Computed values

crystal	symmetry	system	measured	functional	remark	result
tetragonal Al<sub>3</sub>Cu<sub>2</sub>Ga	#115	-	-	r2SCAN	doubtful	density of states within about 0.4 eV of the Fermi level 0.293 states/eV per atom
cubic Al<sub>2</sub>NY<sub>6</sub>	#225	neutral vacant Al site, supercell of 36 atoms	-	r2SCAN+D3(BJ)	-	density of states within about 0.4 eV of the Fermi level 0.817 states/eV per atom
orthorhombic Mo<sub>2</sub>S<sub>8</sub>TiW	#44	neutral antisite Ti on the Mo sublattice, supercell of 24 atoms	-	vdW-DF2	-	density of states within about 0.4 eV of the Fermi level 0.526 states/eV per atom
monoclinic S<sub>3</sub>Sc<sub>6</sub>Se<sub>2</sub>	#12	P-on-S substitution (site 2 of 2), 1/9 substitution	-	PBEsol	-	density of states within about 0.4 eV of the Fermi level 0.491 states/eV per atom
tetragonal As<sub>4</sub>La<sub>2</sub>MnPt<sub>3</sub>	#115	neutral vacant Pt site (4-fold site), supercell of 30 atoms	-	HSE06	not the ground state	density of states within about 0.4 eV of the Fermi level 0.244 states/eV per atom; spin polarisation near the Fermi level 4.83 %; net spin moment of the cell 12.9 μB; largest spin moment on one atom 4.192 μB
La2Pd3AuSb4	P-4m2	-	-	rMS-RPBEl	-	density of states within about 0.4 eV of the Fermi level 0.367 states/eV per atom
tetragonal AuPd<sub>6</sub>Pt	#123	neutral vacant Pd site (next to 4 Au and 8 Pd), supercell of 32 atoms	-	r2SCAN	-	density of states within about 0.4 eV of the Fermi level 1.447 states/eV per atom
Y8As3Te4Se	R-3m	neutral Y vacancy (next to 3 As and 3 Te), 32-atom cell	-	LDA	-	density of states within about 0.4 eV of the Fermi level 0.347 states/eV per atom
Sc2SnAs	R-3m	Ti substituting for Sc, 1 in 14	-	optB88-vdW	-	density of states within about 0.4 eV of the Fermi level 0.440 states/eV per atom
Ta3Nb4	I4/mmm	Zr substituting for Ta (site 1 of 2), 1 in 15	-	HSE06	-	density of states within about 0.4 eV of the Fermi level 1.164 states/eV per atom
tetragonal NiSiSr	#129	neutral vacant Sr site, supercell of 24 atoms	-	rMS-RPBEl	-	density of states within about 0.4 eV of the Fermi level 0.699 states/eV per atom
HfWO4	I41md	-	-	r2SCAN	-	density of states within about 0.4 eV of the Fermi level 0.357 states/eV per atom
orthorhombic AuMg<sub>2</sub>Pt<sub>5</sub>	#55	neutral vacant Au site, supercell of 32 atoms	-	optB88-vdW	-	density of states within about 0.4 eV of the Fermi level 0.746 states/eV per atom
monoclinic HfSe<sub>8</sub>TaZr<sub>2</sub>	#10	-	-	r2SCAN+rVV10	-	density of states within about 0.4 eV of the Fermi level 0.290 states/eV per atom
tetragonal MgO<sub>4</sub>V<sub>2</sub>	#141	-	ordered moment = 0.7 μB (for V, neutron diffraction)	BEEF-vdW	not the ground state	density of states within about 0.4 eV of the Fermi level 0.591 states/eV per atom; spin polarisation near the Fermi level 90.41 %; largest spin moment on one atom 1.826 μB
Ba2LaFe3O9	P-3m1	-	-	PBEsol	-	density of states within about 0.4 eV of the Fermi level 0.329 states/eV per atom; spin polarisation near the Fermi level -45.61 %; largest spin moment on one atom 2.741 μB